Calculated properties

Fe2PtNi5 [P4/mmm], +1% uniaxial strain along [001] by DFT-PBEsol -> lattice constant a 3.560 Å, lattice constant c 7.142 Å, density 11.01 g/cm³, mean distance to the nearest neighbour 2.481 Å, shortest distance from Ni to its first shell of neighbours 2.469 Å, longest distance from Ni to its first shell of neighbours 2.574 Å
orthorhombic Cr2YCaO6 [Pmn21, No. 31] by DFT-r2SCAN -> magnetic moment 0.50 μB/atom
CsCl-type RuSi [Pm-3m], at 4.5 GPa by DFT-PBE -> density of states within about 0.2 eV of the Fermi level 0.121 states/eV per atom, shear modulus (Hill average) 116.6 GPa, Young's modulus (Hill average) 306.8 GPa, enthalpy relative to the P213 structure -11.66 meV/atom, Poisson's ratio (Hill average) 0.316, longitudinal speed of sound in a polycrystal 7.087 km/s
tetragonal Ti2CaSrO6 [P4/mmm, No. 123], pressurized to 8 GPa by DFT-HSE06 -> calculated band gap 3.47 eV
scheelite-type ZrSiO4, biaxially strained by -0.5% in the (001) plane by rigid-ion Morse (force field) -> volume 9.9 Å³/atom [expt.: unstrained ZrSiO4 (I41/a): volume 9.81 Å³/atom (diffraction)]
TiSTe, ultrathin sheet, under an in-plane biaxial strain of +2% by DFT-r2SCAN (remark: doubtful) -> electron affinity 4.98 eV
cubic Fe4HfCa [F-43m, No. 216] by DFT-PBEsol -> volume 14.2 Å³/atom
MnP-type FeAs, (010) plane strained biaxially by +2.4%, remaining dimensions unchanged by WC -> largest spin moment on one atom 1.520 μB [expt.: unstrained FeAs (MnP type, Pnma): ordered moment 0.51 μB (for Fe, double-helix order)]
trigonal Sn3ZrSe5Te3 [P3m1, No. 156] by rev-vdW-DF2 -> density 6.032 g/cm³, mean distance to the nearest neighbour 2.817 Å, lattice constant a 3.910 Å, lattice constant c 25.47 Å, mean distance from the Sn site to its 6 nearest neighbours 2.858 Å
cubic In4As3P [P-43m, No. 215], biaxially strained by +0.8% in the (001) plane by GFN1-xTB (tight binding) -> energy relative to the unstrained cell 0.476 meV/atom, mean in-plane stress, positive in tension 0.373 GPa
cubic ZnS [F-43m, No. 216], same cell size and shape as ZnSe by HSE06@PBE -> calculated smallest direct gap 2.631 eV [expt.: unstrained ZnS (zincblende, F-43m): band gap 3.7 eV (300 K)]
Hf4AlN3 [P63/mmc], +0.5% biaxial strain in the (0001) plane by DFT-PBE -> calculated band gap 0.00 eV
cubic AuIrMo6 [Pm-3, No. 200], biaxially strained by +1% in the (110) plane by DFT-PBE -> volume 16.0 Å³/atom
rhombohedral Na2AlBZrO6 [R3m, No. 160] by PBE0@PBE -> calculated band gap 5.38 eV
HP-SnPtLa by MS2 -> density of states within about 0.2 eV of the Fermi level 0.281 states/eV per atom
trigonal Nd2O2Se [P-3m1, No. 164], biaxially strained by +1% in the (0001) plane by PET-OMat-S (machine-learned potential) -> volume 20.0 Å³/atom [expt.: unstrained Nd2O2Se (P-3m1): volume 19.12 Å³/atom (diffraction)]